DFT results

| Crystal | Symmetry | Case | Functional | Remark | Magnetic moment [μ_B/atom] | measured |
|---|---|---|---|---|---|---|
| MnBr2 | P-3m1 | on the lattice of CoBr2 | vdW-DF2 | - | 1.7 | - |
| CaFeNbO6Sr | F-43m, cubic | - | SCAN | - | 0.1 | - |
| B3Os6V | Cm, monoclinic | - | DFT (PBE) | - | 0.0 | - |
| Au3NiPb2 | Pmna, orthorhombic | - | DFT (PBE) | - | 0.1 | - |
| FeGaIn2Te6 | P-6m2, hexagonal | - | DFT (PBEsol) | - | 0.3 | - |
| CoPdPt | P3m1, trigonal | - | DFT (r2SCAN) | - | 0.9 | - |
| NiPS3 | C2/m | +1% biaxial strain in the (001) plane | r2SCAN+rVV10 | - | 0.0 | - |
| FePtPdNi | Pmmm | +2% uniaxial strain along [010], other dimensions held | DFT-LDA | - | 1.2 | - |
| HfZr2VO8 | P3m1 | - | rev-vdW-DF2 | - | 0.1 | - |
| CrN3TiV | P3m1, trigonal | keeping the TiVMoN3 lattice | DFT (PBE) | - | 0.4 | - |
| D022 Pd3V | I4/mmm, tetragonal | - | revTPSS | not the ground state | 0.1 | - |
| FeMnB8 | P2/m | - | WC | - | 0.0 | - |
| double perovskite La2LiO6Ru | - | (010) in-plane biaxial strain of -2.25%, no out-of-plane cell relaxation | DFT (PBE) | - | 0.3 | - |
| Li2MnN2 | P-3m1 | - | LAK | - | 0.6 | - |
| CoMnP | P-62m | +1.5% uniaxial strain along [1-100], other dimensions held | DFT (PBEsol) | - | 1.0 | unstrained CoMnP (Pnma): net moment = 1.01 μB/atom (from the magnetisation) |
| NaTiSi2O6 | C2/c | - | DFT (PBEsol) | - | 0.1 | - |
| O4TiV | Pc, monoclinic | +0.5% axial strain in the [001] direction | LDA+U | - | 0.2 | - |
| Li3Mn4NiO8 | C2/m, monoclinic | - | DFT (r2SCAN) | - | 0.2 | - |
| CoCr4MgO8 | F-43m, cubic | - | DFT (r2SCAN) | not the ground state | 1.1 | - |
| AuMn4Zn3 | P4/mmm, tetragonal | - | LAK | - | 1.9 | - |
| FeMo2 | Fmmm, orthorhombic | +1% axial strain in the [001] direction | vdW-DF-C09 | - | 0.7 | - |
| CoFeNi | I4mm, tetragonal | 12 GPa | DFT (PBEsol) | - | 1.6 | Fe0.3333Co0.3333Ni0.3333 (alloy, Fm-3m) at ambient pressure: saturation moment per atom = 1.7 μB (5 K, SQUID magnetometry) |
| rutile O2V | - | - | BLYP | - | 0.3 | - |
| MnO8Sr3V | R3m, rhombohedral | - | SCAN | - | 0.2 | - |
| Fe2Pd3Ag3 | P4mm | on the lattice of Fe2Co3Ag3 | DFT (PBEsol) | - | 0.9 | - |
| Cr3Ga2C | P4132 | - | DFT (PBE) | - | 0.6 | - |
| Al2CoRu | P4/mmm, tetragonal | keeping the RuRhAl2 lattice | WC | - | 0.0 | - |
| SrFeOTe | Cmcm | - | DFT (PBE) | - | 0.8 | - |
| BiCl2PrTe2 | P4mm, tetragonal | +1% axial strain in the [110] direction | HSE03 | - | 0.3 | - |
| Lu2MoN2O2 | P-6m2, hexagonal | 2.5 GPa | DFT (PBE) | - | 0.1 | - |
| Mn6N2PdRu | P4/mmm, tetragonal | +0.75% isotropic strain within the (001) plane | DFT (PBEsol) | doubtful | 1.2 | - |
| Fe3Ni2 | I4/mmm, tetragonal | - | LDA (VWN) | - | 1.8 | Fe0.6Ni0.4 (alloy, Fm-3m): saturation moment per atom = 1.673 μB (5 K, SQUID magnetometry) |